First-principles data

## ordered Ga0.5Al0.5As0.5Sb0.5 in R3m
LDA results
remark: without LO-TO splitting
top zone-centre optical mode: 330 cm⁻¹

## Ge2InSb3Te4Se4 in Cm
PET-OMAD-S (machine-learned potential) results
remark: without LO-TO splitting
top zone-centre optical mode: 179 cm⁻¹

## CdI2-type hafnium diselenide
PBE+D3(BJ) results
remark: without LO-TO splitting
top zone-centre optical mode: 219 cm⁻¹

## ordered Ga0.5In0.5Sb in C2/m
SevenNet-0 (machine-learned potential) results
remark: without LO-TO splitting
top zone-centre optical mode: 108 cm⁻¹

## rock-salt NaBr in Fm-3m, -3.6% biaxial strain in the (001) plane, other dimensions held
GGA-PBEsol results
remark: without LO-TO splitting
top zone-centre optical mode: 179 cm⁻¹
observed: NaBr (Fm-3m): highest zone-centre phonon 135 cm⁻¹ (film, far-infrared transmission)

## ordered Sc0.5Ga0.5N in R-3m, lattice fixed to that of ScInN2
LDA results
remark: without LO-TO splitting
top zone-centre optical mode: 542 cm⁻¹

## tetragonal PbTiO3 in P4mm
GGA-PBE results
remark: doubtful: it relaxed to a cell whose proportions differ from the given one's by over 8%; without LO-TO splitting
top zone-centre optical mode: 749 cm⁻¹
observed: highest zone-centre phonon 794 cm⁻¹ (tetragonal, single crystal, A1(LO3) mode, Raman)

## Pb3ZrO5 in I4/mcm
SevenNet-l3i5 (machine-learned potential) results
remark: without LO-TO splitting
top zone-centre optical mode: 685 cm⁻¹

## TiS2 in P-3m1, +2.4% uniaxial strain along [1-100]
optB88-vdW results
remark: without LO-TO splitting
top zone-centre optical mode: 350 cm⁻¹

## Na2Be3S4 in P-6m2, (0001) in-plane biaxial strain of +1.2%
GGA-PBEsol results
remark: without LO-TO splitting
top zone-centre optical mode: 705 cm⁻¹

## ordered Cd0.25Mg0.75S0.875Se0.125 in Cm
PET-OMAD-S (machine-learned potential) results
remark: without LO-TO splitting
top zone-centre optical mode: 373 cm⁻¹

## lanthanum aluminate (LaAlO3) in Imma
GGA-PBE results
remark: without LO-TO splitting
top zone-centre optical mode: 727 cm⁻¹

## Al4P3N in Amm2
LDA results
remark: without LO-TO splitting
top zone-centre optical mode: 562 cm⁻¹

## Ge5Si in P-3m1, (0001) in-plane biaxial strain of -2%
LDA results
remark: without LO-TO splitting
top zone-centre optical mode: 411 cm⁻¹

## wurtzite cadmium telluride, (0001) in-plane biaxial strain of +1.6%
Stillinger-Weber (force field) results
remark: without LO-TO splitting
top zone-centre optical mode: 167 cm⁻¹
observed: unstrained CdTe (F-43m): highest zone-centre phonon 141 cm⁻¹ (Raman scattering)

## TaS2, sheet, +4% biaxial strain in its plane
CHGNet 0.3.0 (machine-learned potential) results
remark: without LO-TO splitting
top zone-centre optical mode: 341 cm⁻¹

## tin monoxide (SnO), two-dimensional structure, biaxially strained in plane by +1%
LDA results
remark: without LO-TO splitting
top zone-centre optical mode: 529 cm⁻¹

## vanadium nitride (VN) in P63/mmc, +1% (0001) biaxial strain, out-of-plane dimension fixed
GGA-PBEsol results
remark: without LO-TO splitting
top zone-centre optical mode: 705 cm⁻¹

## Sr2SnRuO6 in I4/m
MACE-MPA-0 (machine-learned potential) results
remark: without LO-TO splitting
top zone-centre optical mode: 681 cm⁻¹

## bismuth telluride (Bi2Te3), two-dimensional structure, biaxially strained in plane by -0.5%
PET-OMat-S+D3(BJ) (machine-learned potential) results
remark: without LO-TO splitting
top zone-centre optical mode: 150 cm⁻¹

## cubic strontium disilicide
GGA-PBEsol results
remark: without LO-TO splitting
top zone-centre optical mode: 420 cm⁻¹

## InGaAl2O6 in Cm, -3% biaxial strain in the (010) plane
GGA-PBEsol results
remark: without LO-TO splitting
top zone-centre optical mode: 820 cm⁻¹

## In2AlGaP3As in Pmm2, at 3 GPa
r²SCAN results
remark: without LO-TO splitting
top zone-centre optical mode: 418 cm⁻¹

## WMoN2 in P63/mmc
LDA results
remark: without LO-TO splitting
top zone-centre optical mode: 600 cm⁻¹

## RbNiCl3 in P63/mmc
GGA-PBEsol results
remark: without LO-TO splitting
top zone-centre optical mode: 293 cm⁻¹

## AuAg2Sb in P-6m2
GGA-PBEsol results
remark: without LO-TO splitting
top zone-centre optical mode: 156 cm⁻¹

## Sc2InN3 in Immm, +2.4% biaxial strain in the (001) plane
GGA-PBEsol results
remark: without LO-TO splitting
top zone-centre optical mode: 535 cm⁻¹

## KLaHf2O6 in Fm-3m
GGA-PBEsol results
remark: without LO-TO splitting
top zone-centre optical mode: 882 cm⁻¹

## HfZr2S6 in P-3m1
PET-MAD-S 1.6+D3(BJ) (machine-learned potential) results
remark: without LO-TO splitting
top zone-centre optical mode: 353 cm⁻¹

## lithium nitrate (LiNO3) in R-3c
MACE-MPA-0 (machine-learned potential) results
remark: without LO-TO splitting
top zone-centre optical mode: 1327 cm⁻¹
observed: highest zone-centre phonon 1385 cm⁻¹ (single crystal, polarized Raman spectroscopy)

## BaSr2Zr3O9 in P-3m1
GGA-PBE results
remark: without LO-TO splitting
top zone-centre optical mode: 786 cm⁻¹

## Sr2PbMnO6 in P-3m1
GGA-PBEsol results
remark: not the ground state; without LO-TO splitting
top zone-centre optical mode: 616 cm⁻¹